DFT results

1. lithium peroxide (space group Pnma): HSE12s calculated electronic band gap 5.16 eV [experiment: LiO (P63/mmc): optical gap 3.0 eV (powder, 295 K, UV/Vis diffuse reflectance)]
2. TaWGe(10-10) surface (space group P-62m), 18.3 Å thick film: optB88-vdW work function φ 4.74 eV
3. lithia(001) surface (space group P4<sub>2</sub>/mnm), 9.2 Å thick film: evGW0@r2SCAN (remark: doubtful) calculated electronic band gap 6.08 eV [experiment: bulk Li2O (Fm-3m): band gap 8.0 eV (single crystal)]
4. Sr<sub>2</sub>PtI(001) surface (space group P2<sub>1</sub>/m), 9.0 Å thick film: DFT-PBEsol DOS within ~0.2 eV of E<sub>F</sub> 0.445 states/eV per atom
5. Hf3FeCo2 (space group P-3m1), neutral Fe-on-Hf antisite (next to 7 Co and 1 Fe), 36-atom cell: DFT-PBEsol DOS within ~0.4 eV of E<sub>F</sub> 0.779 states/eV per atom, spin polarization P close to the Fermi level 1.92 %, total spin magnetic moment of the cell 13.97 μ_B, highest spin moment of any atom 2.783 μ_B
6. ScGeSe (space group P4/nmm): DFT-PBEsol elastic stiffness constant C<sub>33</sub> 136.9 GPa, elastic stiffness constant C<sub>44</sub> 40.02 GPa, isotropic Poisson ratio (VRH) 0.235
7. Ni<sub>2</sub>AlP (space group P2<sub>1</sub>/c): DFT-r2SCAN ΔE<sub>f</sub> -0.57 eV atom⁻¹
8. SrRh<sub>2</sub>As<sub>2</sub> (space group P2<sub>1</sub>/c): DFT-r2SCAN cell volume per atom 20.2 A^3/atom
9. Sr<sub>2</sub>PdZn<sub>5</sub> (space group P2<sub>1</sub>/m), copper incorporated on the zinc sublattice (3-fold site), 1 out of 20: DFT-r2SCAN DOS within ~0.4 eV of E<sub>F</sub> 0.440 states/eV per atom
10. Y<sub>2</sub>Sb, (001)-oriented slab, around 8 Å in thickness: DFT-HSE06 calculated electronic band gap 0.00 eV
11. Mg<sub>8</sub>LaZn<sub>4</sub> (space group C2/m), aluminum incorporated on the magnesium sublattice (12-fold site), 1 out of 16: PET-OMat-S (machine-learned potential) substitution energy E<sub>sub</sub> -0.21 eV
12. MgZn<sub>3</sub>O<sub>4</sub> (space group I4/mmm), neutral zinc monovacancy (site 1 of 2), 40-atom supercell, referenced to the pure elements: DFT (LDA) (remark: doubtful: it includes the strain energy of another functional's geometry) formation enthalpy 3.91 eV